Simulation summary

| Formula | Symmetry | Case | Method | Remark | Result | experiment |
|---|---|---|---|---|---|---|
| MgCdZnO3 | P3m1 | - | MACE-MPA-0 (machine-learned potential) | - | frequency of the lowest Γ-point optical mode (negative values denote imaginary frequencies) 58.91 1/cm | - |
| chalcopyrite AgGaSe2 | I-42d | (110) surface, 4.2 Å film | DFT (PBEsol) | - | nearest-neighbor distance averaged over all atoms 2.405 Å; vertical distance between the film's topmost and bottommost nuclei 3.259 Å; shortest interatomic distance 2.365 Å | - |
| LuIn$_2$GaO$_6$ | R3 | neutral Ga vacancy defect (Vac$_{\mathrm{Ga}}$), vs. pure elements, 40 atoms/cell | DFT (PBE) | - | formation enthalpy 9.26 eV | - |
| SnGe5C6 | Cm | - | SCAN | - | CBM effective mass 0.32 m0 | - |
| NbTiN$_2$ (11$\bar{2}$0) surface | P3m1 | 9.6 Å thick | PET-MAD-S 1.6 (machine-learned potential) | - | surface formation energy 1.59 J m⁻² | - |
| Zr$_4$Se$_5$S$_3$ | P1 | - | DFT (PBE) | doubtful: it includes the strain energy of another functional's geometry | mixing enthalpy with respect to P21/c ZrS$_2$ and P21/c ZrSe$_2$ 16.10 meV/atom | - |
| PbSiGe2 | P1 | neutral Ge vacancy (site 3 of 4), 32-atom cell, from the pure elements | PET-OMAD-S (machine-learned potential) | - | formation enthalpy 1.24 eV | - |
| TiVO$_4$ (100) surface | P$\bar{4}$2$_1$m | 4.6 Å thick | vdW-DF-cx | - | calculated VBM–CBM gap 0.00 eV | - |
| Na$_2$AgIn$_3$S$_6$ | C2/m | - | DFT (PBEsol) | doubtful | CBM effective mass 0.40 m0 | - |
| Sc$_3$Zn$_2$InO$_8$ | Cm | neutral Sc vacancy defect (Vac$_{\mathrm{Sc}}$) (site 1 of 3), 28 atoms per supercell | DFT (r2SCAN) | - | total spin magnetic moment of the cell 3 Bohr magnetons; max. atomic spin moment m$_s$ 0.238 Bohr magnetons | - |
| RbTiPBr2 | P-6m2 | (11-20) surface, 4.2 Å film | DFT (PBEsol) | - | electron affinity (EA) 2.91 eV | - |
| Ba2RuSnO6 | Fm-3m | - | SevenNet-0 (machine-learned potential) | - | Debye temperature (elastic) 416.5 K | - |
| In$_3$P$_2$As (010) surface | Imm2 | 19.2 Å thick | PBE+D3(BJ) | doubtful: it includes the strain energy of another functional's geometry | surface formation energy 0.79 J m⁻² | - |
| TiHfCN | P4/mmm | neutral N vacancy defect (Vac$_{\mathrm{N}}$), 32 atoms per supercell | DFT (PBEsol) | - | density of states N(E) averaged over approximately E$_F$ ± 0.4 eV 0.269 states/eV per atom | - |
| Sr$_3$Zr$_2$SnO$_9$ | Cmmm | - | DFT (PBEsol) | doubtful | direction-averaged hole mass m$_h$ (harmonic mean) 1.176 m0 | - |
| Ga$_2$TeSe | P$\bar{3}$m1 | sheet, 2L | r2SCAN+D4 | doubtful | ionization potential (IP) 5.74 eV | - |
| In$_2$Ga$_2$AlP$_5$ (010) surface | Cm | 4.0 Å thick | PET-OMAD-S (machine-learned potential) | - | surface formation energy 0.68 J m⁻² | - |
| WMoS$_4$ | Pm | sheet, 2L | PBE+D3(BJ) | - | cleavage energy 0.57 J m⁻² | - |
| Si7C3 | Cm | - | GFN1-xTB (tight binding) | doubtful: it relaxed to a cell whose proportions differ from the given one's by over 8% | density of states N(E) averaged over approximately E$_F$ ± 0.4 eV 0.135 states/eV per atom | - |
| ZnNi$_3$O$_4$ | Pm$\bar{3}$m | - | hybrid DFT (HSE06) | not the ground state | max. atomic spin moment m$_s$ 1.725 Bohr magnetons | - |
| Cu3AlIn2O6 | C2/m | (010) surface, 14.2 Å film | DFT (PBE) | - | ionization potential (IP) 4.07 eV | - |
| monoclinic Ga$_2$O$_3$ | - | - | DFT (PBEsol) | - | cell volume per atom 10.6 Å³/atom | volume = 10.44 Å³/atom (273 K, diffraction) |
| InAlAsSb | P2221 | - | DFT (PBE) | - | heat of formation -0.21 eV atom⁻¹ | - |
| ZrPtP$_2$F$_2$ | Pm | sheet, layer count 1 | DFT (LDA) | doubtful | WF 5.03 eV | - |